According to LDA, Mg₂LaBiO₆ (R-3) (remark: doubtful: it includes the strain energy of another functional's geometry) has a formation energy per atom of -2.48 eV atom⁻¹.
According to r2SCAN+SOC, η-AuSn₄ (Ccce) (+1.6% strain applied along the [100] axis) has a DOS near E_F (about ±0.2 eV) of 0.417 states/eV per atom and a stress along the uniaxial loading direction (positive for tension) of 0.834 GPa.
According to HSE, HfGe₂ (Cmcm) (ε_biax = -1.5% in the (001) plane) has a computed E_gap of 0.00 eV. Experiment gives unstrained HfGe2 (Cmcm) a band gap of 0 eV (a metal, no gap).
At the r²SCAN level, BaAg₂SiS₂Te₂ (C2) shows a computed direct gap E_g,dir of 1.103 eV.
According to r²SCAN, Hf₈Al₃Pb (P422) has a cell volume per atom of 20.9 A^3/atom.
At the GGA-PBEsol level, Mg₂AsN₃ (Cmc2₁) shows a computed direct gap E_g,dir of 2.790 eV.
According to HSE, β-Ga₂Se₃ has a computed E_gap of 2.10 eV. Experimentally, Ga2Se3 (Cc) has a band gap of 1.98 eV (β, 300 K, electrical).
At the r²SCAN level, Ba3ZnN2O (P4/mmm) shows a formation energy per atom of -1.25 eV atom⁻¹.
According to PET-MAD-S 1.6 (machine-learned potential), B5P3AsSb (R3m) has a formation energy per atom of -0.16 eV atom⁻¹.
At the GGA-PBEsol level, LuZnAl (Imma) shows a formation energy per atom of -0.42 eV atom⁻¹.
According to MS1, KRbAl₂O₄ (I-4) has a direction-averaged hole mass m_h (harmonic mean) of 2.010 m_e and an E_mix (ref. RbAlO₂ and KAlO₂, both I-42d) of 4.885 meV atom⁻¹.
According to rev-vdW-DF2, LaY₂Ga (P4/mmm) has a cell volume per atom of 28.6 A^3/atom.
At the SCAN level, Si₄CGe₃ (Amm2) (at 12 GPa) shows a DOS near E_F (about ±0.2 eV) of 0.060 states/eV per atom.
At the GGA-PBEsol level, Gadox (Gd₂O₂S) shows a largest atomic spin magnetic moment of 6.780 μB. In experiments on it, the ordered moment is 6.78 μB (powder, for Gd, 1.8 K, magnetisation plateau above 12 T).
At the GFN1-xTB (tight binding) level, Ga3Al2P4Bi (R3m) shows a cell volume per atom of 24.5 A^3/atom.
At the HSE level, Zr₂MoN (Immm) (remark: doubtful: it includes the strain energy of another functional's geometry) shows a formation energy per atom of -0.68 eV atom⁻¹.
At the AM05 level, CaMoO₄ (P2₁/c) shows a computed direct gap E_g,dir of 4.645 eV. In experiments on CaMoO4 (I41/a), the band gap is 4.76 eV (single crystal, optical absorption edge).
At the HISS level, Ba₃Ti₂S₇ (I4/mmm) (at 0.5 GPa) shows a cell volume per atom of 23.6 A^3/atom.
According to HSE, ScPd₂CuGa₂ (P-3m1) (remark: doubtful: it includes the strain energy of another functional's geometry) has a formation energy per atom of -0.73 eV atom⁻¹.
At the HSE06+BSE level, BeZnS₂ (Pmn2₁) shows a RI at 589 nm (incl. excitons) of 2.453.
According to PET-OMat-S (machine-learned potential), Sr₂MgAs₂ (Cmc2₁) has a formation energy per atom of -1.06 eV atom⁻¹.
At the rev-vdW-DF2 level, Sn₂Ge₃SeTe₄ (R3m) (ε_biax = -0.8% in the (11-20) plane) shows an E(ε) − E(0) of 0.875 meV atom⁻¹ and an avg. in-plane stress (+ = tension) of -0.609 GPa.
According to PET-MAD-S 1.6 (machine-learned potential), NbMo₅PtCu (Pmm2) (remark: without LO-TO splitting) has a highest phonon wavenumber at q = 0 (without LO–TO splitting) of 273 cm-1.
According to r²SCAN, InGa₄P₅ (R3m) has a static dielectric constant of 11.8.
At the M06-SX level, RhIn2 (Fm-3m) shows a ⟨v_F⟩ of 12.31 10⁵ m/s.
At the GGA-PBEsol level, MgAl₂GeN₄ (I-42m) shows a lowest q = 0 optical phonon frequency ν_opt (minus sign if imaginary) of 279.6 cm-1, an average lattice thermal conductivity at 300 K of 82.17 W/m-K, a lattice thermal conductivity κ_⊥ (normal to c) at 300 K of 83.09 W/m-K, a lattice contribution to the c-axis thermal conductivity at 300 K of 80.33 W/m-K and an average κ_L at 300 K (isotopically pure) of 92.73 W/m-K.
According to r²SCAN, W₅Mo (Cmmm) has a cell volume per atom of 15.9 A^3/atom.
At the r²SCAN level, CaBe (Pmma) shows a DOS near E_F (about ±0.4 eV) of 0.692 states/eV per atom.
At the PET-OMAD-S (machine-learned potential) level, WTi3C4 (P-6m2) shows a formation energy per atom of -0.21 eV atom⁻¹.
At the GGA-PBEsol level, corundum-type Ga₂O₃ shows a cell volume per atom of 9.7 A^3/atom. In the lab, Ga2O3 (C2/m) shows a volume of 10.44 Å³/atom (273 K, diffraction).
At the GGA-PBEsol level, Ba₂AlTaO₆ (Fm-3m) shows a static dielectric constant of 23.6.
At the AM05 level, hexagonal MnCoGe (ε_biax = +2.4% in the (10-10) plane) shows a net magnetic moment μ of 1.14 Bohr magnetons per atom. As measured, unstrained MnCoGe (Ni2In type, P63/mmc) has a saturation moment per atom of 0.9 μB.